Computed values

DFT-HSE06 run on cubic Sb5Se8 (F-43m) finished: density of states within about 0.4 eV of the Fermi level = 0.189 states/eV per atom
SevenNet-l3i5 (machine-learned potential) run on monoclinic MgHfTi2O7 (C2), neutral hafnium-on-titanium antisite (Hf_Ti), 33-atom cell, μi = μi(pure element) finished: formation energy = -0.79 eV
DFT-HSE06 run on monoclinic Pb5SnTe6 (P2/m), neutral lead-on-tellurium antisite (Pb_Te) (site 4 of 4), supercell of 24 atoms finished: calculated widest gap near the Fermi level = 0.377 eV, calculated gap between filled and empty levels = 0.000 eV
r²SCAN+SOC run on TiRhPtZn (I-4m2), (100) surface, 10.0 Å film finished: work function = 4.60 eV
DFT (LDA) run on hexagonal Sc4SnBiN2 (P-6m2), neutral scandium-on-bismuth antisite (Sc_Bi), supercell of 32 atoms finished: density of states within about 0.4 eV of the Fermi level = 0.543 states/eV per atom
SCAN+rVV10 run on orthorhombic Cu2ZnSiSe2Te2 (Fmm2), neutral tellurium-on-silicon antisite (Te_Si), 32-atom cell, μi = μi(pure element) (remark: doubtful: it includes the strain energy of another functional's geometry) finished: formation energy = 1.79 eV
DFT-r2SCAN run on Cr2Ti3CN4 (R3m) finished: density of states within about 0.4 eV of the Fermi level = 0.307 states/eV per atom, spin polarisation near the Fermi level = -3.17 %, largest spin moment on one atom = 2.444 μB
SevenNet-l3i5 (machine-learned potential) run on cubic Cr3Ir (Pm-3n) finished: volume = 12.6 Å³/atom; vs experiment: volume = 12.71 Å³/atom (diffraction)